With HSE06, we obtain for Mn2HF3 in P-3m1, #164 an ω of the strongest Raman mode in HSE06 of 1113 cm-1, a Raman scattering efficiency of the strongest peak above 50 cm⁻¹ (HSE06) of 22.6 10⁻⁹ per cm and steradian, a HSE06-calculated total Raman efficiency S$_{tot}$ for shifts above 50 cm⁻¹ without LO lines of 53.8 10⁻⁹ per cm and steradian, a fraction of the total integrated Raman intensity in the strongest peak (HSE06) of 42 % and an ω$_{max}$(Γ) in HSE06 without LO-TO splitting of 1113 cm-1.

With r2SCAN+D4, we obtain for AsGe$_2$Si in R$\bar{3}$m, rhombohedral a compression modulus of 44 GPa.

Calculations on BCuS$_6$Si$_2$ in I$\bar{4}$2d, tetragonal with r2SCAN+rVV10 yield a calculated bandgap energy of 2.2 eV.

Calculations on CuPt-ordered AlAs$_2$Ga with HSE06 yield a calculated bandgap energy of 1.7 eV.

Calculations on CHf$_2$I$_2$ in P$\bar{3}$m1, trigonal with r2SCAN+D4 yield a compression modulus of 48 GPa.

With Boltzmann equation in r2SCAN+U, we obtain for CuCrO2 in P63/mmc (temperature: 300) (remark: without scattering by spins) an average lattice thermal conductivity at 300 K (r2SCAN+U) of 67.5 W m⁻¹ K⁻¹, a lattice thermal conductivity along the least conductive direction at 300 K (BTE, r2SCAN+U) of 62.06 W m⁻¹ K⁻¹ and a lattice thermal conductivity anisotropy κ$_{max}$/κ$_{min}$ at 300 K (r2SCAN+U, BTE) of 1.26. As measured, CuCrO2 (R-3m) has a thermal conductivity of 5.5 W/(m K) (polycrystal, 300 K).

Calculations on Suzuki-type Cl$_8$MgNa$_6$ with r2SCAN yield a magnetic moment of 0.0 μB per atom.

Calculations on GaHY in Cmcm, orthorhombic with r2SCAN yield a compression modulus of 78 GPa.

With r2SCAN+U, we obtain for Ba3Fe3NbSi2O14 in P321 a volume of 15 Å³ per atom.

With PBEsol, we obtain for a CNZr$_2$(1 0 0) slab in Fd$\bar{3}$m, cubic a surface energy of 1.7 J m-2.

With r2SCAN, we obtain for As$_4$BaCs$_4$O$_{12}$Sr$_3$ in R3, rhombohedral a calculated bandgap energy of 4.2 eV.

Calculations on MgSiAs2 in C222 with HSE06 yield a calculated minimum direct energy gap of 1.63 eV. Measurements on MgSiAs2 (I-42d) find a band gap of 1.83 eV.

With AMSET (r2SCAN's bands fitted to HSE06's, with spin-orbit coupling), we obtain for GeSiO4 in P2/c (temperature: 300, bands: hse06, carriers: electrons, doping: 19) an AMSET electron drift mobility at T = 300 K of 338 cm² V⁻¹ s⁻¹, an AMSET-calculated n-type mobility at 300 K along the axis with the second-highest mobility of 335 cm² V⁻¹ s⁻¹, a relative contribution of polar optical phonons to electron scattering in the pure crystal at 300 K of 81 %, a polar optical phonon scattering rate of electrons in the pure crystal at 300 K of 11.8 per ps, an electron drift mobility μ computed using AMSET at a carrier density of 10¹⁹ cm⁻³ and 300 K of 157 cm² V⁻¹ s⁻¹ and an AMSET n-type conductivity at 300 K for n = 10¹⁹ cm⁻³ of 252 S/cm.

Calculations on a La$_2$N$_3$Ru(1 0 0) slab in C2/c, monoclinic with r2SCAN+rVV10 yield a surface energy of 1.2 J m-2.

Calculations on Cs$_2$NiO$_4$ in Immm, orthorhombic with r2SCAN+U yield a calculated bandgap energy of 2.1 eV.

With r2SCAN, we obtain for the (01-11) surface of ZnHfN2 in P3m1 (remark: may be polar) a surface energy of 1.7 J m-2.

Calculations on an As$_9$CaCo$_5$FeNa$_2$Ti$_3$W$_3$(0 0 1) slab in Cm, monoclinic (no spin) with r2SCAN (remark: may be polar) yield a surface energy of 0.8 J m-2.

With r2SCAN, we obtain for CuNi$_3$O$_7$ in P$\bar{1}$, triclinic a volume of 10 Å³ per atom.

Calculations on B$_4$C$_2$MoNb$_2$Ti in R3m, rhombohedral with PBEsol yield a magnetic moment of 0.0 μB per atom.

Calculations on LiS$_7$Zr$_4$ in P$\bar{3}$m1, trigonal with r2SCAN+rVV10, from the Fermi surface yield an average Drude plasma frequency of 2.95 eV.

Calculations on sillenite Bi$_{12}$O$_{20}$Pb with r2SCAN yield an ion-clamped dielectric constant (r²SCAN) of 5.71.

With r2SCAN, we obtain for FeNaS$_2$ in Pna2$_1$, orthorhombic a modulus of rigidity of 11 GPa and a Young's modulus of elasticity of 29 GPa.

With isotropic Eliashberg theory in PBEsol, we obtain for Pt$_{15}$Sn$_3$Ti$_2$ in R$\bar{3}$m, rhombohedral an isotropic Migdal–Eliashberg critical temperature of 0.0 K.

With r2SCAN+rVV10, we obtain for BiITe in F$\bar{4}$3m, cubic a calculated density of 6.43 g/cm³, a decomposition energy (negative if stable) of 19 meV atom⁻¹ and a cohesive energy of the solid of 2.56 eV per atom. In experiments on BiITe (P3m1), the density is 6.91 g/cm³.

Calculations on BeIr$_2$Ru$_2$Si$_2$ in Pnma, orthorhombic with PBEsol yield a volume of 12 Å³ per atom.

With r2SCAN, we obtain for a NbO$_{11}$Ta$_3$Tl$_2$(0 1 0) slab in C222$_1$, orthorhombic a surface energy of 0.7 J m-2.

Calculations on CaGeN2 in P212121 with r2SCAN+U yield a maximum thickness-shear mode (TSM) coupling k² of 19.2 %, a highest e$_{31}$,f of a substrate-clamped film of 2.45 C/m², a highest thin-film figure of merit for energy harvesting (e31,f²/ε) of 38.5 GPa and a clamped-film sensing figure of merit of 15.7 GV/m.

With r2SCAN+rVV10, we obtain for Cl$_3$Ga$_5$Hf$_9$InN$_9$S$_3$ in P$\bar{3}$, trigonal a magnetic moment of 0.0 μB per atom.

With r2SCAN, we obtain for C$_3$Hf$_4$N in Pm$\bar{3}$m, cubic a volume of 12 Å³ per atom.

Calculations on Al$_2$Be$_3$O$_{18}$Si$_6$ in P6/mcc, hexagonal with r2SCAN, quasi-harmonic to first order yield a mean linear thermal expansion coefficient at 300 K from r2SCAN of 0.3 10⁻⁶/K, a r²SCAN mean coefficient of linear thermal expansion (CLTE) between 300 and 1000 K of 1.9 10⁻⁶/K, a mode-averaged Grüneisen parameter at 300 K calculated with the r²SCAN functional of 0.09 and an isochoric temperature derivative of pressure at 300 K from r2SCAN of 0.18 MPa/K. In the lab, it shows a linear thermal expansion coefficient of 2 10⁻⁶/K (beryl, ceramic, average) and a Grüneisen parameter of 0.09 (beryl, 298 K).

With HSE06, we obtain for IrO$_6$Sr$_3$ in P2$_1$/c, monoclinic a phonon mean free path at 50% cumulative lattice thermal conductivity at 300 K (BTE, HSE06) of 17.3 nm, a relative weight of the four-phonon channel in the scattering of phonons that carry heat, from HSE06-based Boltzmann transport at 300 K of 15.4 % and a κ$_L$/κ$_L$,bulk for a grain size of 50 nm (HSE06, 300 K) of 74 %.

Calculations on a Se$_4$Ti$_3$(10$\bar{1}$0) slab in P6$_3$/m, hexagonal with PBEsol yield a surface energy of 0.8 J m-2.